Simulation summary

## B8P6SbAs (space group Amm2, No. 38), -3.6% uniaxial strain along [001], other dimensions held
evGW0@PBEsol results
theoretical direct gap Eg,dir: 1.281 eV

## FeIr4Cd3 (space group P4/mmm, No. 123)
HSE06 results
volume per atom: 15.7 Å³/atom

## TiS2 (space group P63/mmc, No. 194)
vdW-DF2 results
G_VRH: 15.99 GPa
modulus of elasticity (Hill average): 42.07 GPa
structural energy difference relative to the C2/m form: 21.44 meV per atom
Poisson's ratio from the Hill-averaged bulk and shear moduli: 0.315

## MgCdZn2S4 (space group R3m), +1.5% biaxial strain in the (0001) plane
PBEsol results
volume per atom: 21.8 Å³/atom

## Ta3Cu2Al4 (space group C2/m, No. 12)
GAM results
D(E) averaged from about 0.2 eV below to about 0.2 eV above EF: 0.572 states/eV per atom

## Al4Sb3Se (space group Cmmm, No. 65), on the lattice of Sc4Sb3Se
SCAN results
D(E) averaged from about 0.2 eV below to about 0.2 eV above EF: 0.447 states/eV per atom

## SiO2 (space group P-3m1, No. 164)
PET-OMat-S+D3(BJ) (machine-learned potential) results
volume per atom: 9.3 Å³/atom
lab value: SiO2 (P3121): volume 12.56 Å³/atom (diffraction)

## Zn4SiGeO8 (space group C2/m, No. 12)
SevenNet-l3i5+D3(BJ) (machine-learned potential) results
remark: without LO-TO splitting
top zone-centre optical mode: 695 cm-1

## V2TiReS8 (space group Pmm2, No. 25)
PBEsol+SOC results
theoretical energy band gap: 0.00 eV

## NaScAg2Cl6 (space group R3, No. 146)
optPBE-vdW results
remark: doubtful
orientationally averaged effective hole mass (harmonic average): 3.841 m_0
G_VRH: 9.76 GPa
modulus of elasticity (Hill average): 26.25 GPa
C11: 50.06 GPa
C12: 29.38 GPa

## InAl5P3Sb3 (space group P3m1, No. 156), +1.6% biaxial strain in the (0001) plane
PET-OMat-S (machine-learned potential) results
volume per atom: 26.7 Å³/atom

## Mg2Hg3ZnS6 (space group P3m1, No. 156), at 1 GPa
HSE06 results
theoretical direct gap Eg,dir: 1.518 eV
orientationally averaged effective hole mass (harmonic average): 0.444 m_0